K3ZnH5 (I4/mcm): theory against experiment

Volume. Calculations give 17.85 Å³/atom with GGA-PBE, 17.11 Å³/atom with PET-MAD-S 1.6 (machine-learned potential), 17.21 Å³/atom with r²SCAN, 16.74 Å³/atom with PET-OMAD-S (machine-learned potential), 16.63 Å³/atom with r²SCAN+D3(BJ), 16.48 Å³/atom with GGA-PBEsol, 16.77 Å³/atom with r²SCAN+rVV10, 16.18 Å³/atom with PBEsol+D3, 17.79 Å³/atom with PET-OMat-S (machine-learned potential) and 17.62 Å³/atom with HSE. Experiment gives 17.83 Å³/atom (diffraction).

Lattice constant c. Calculations give 10.99 Å with GGA-PBEsol. Measurements give 11.167 Å (diffraction).

Lattice constant a. Calculations give 7.347 Å with GGA-PBEsol. Experiment gives 7.582 Å (diffraction).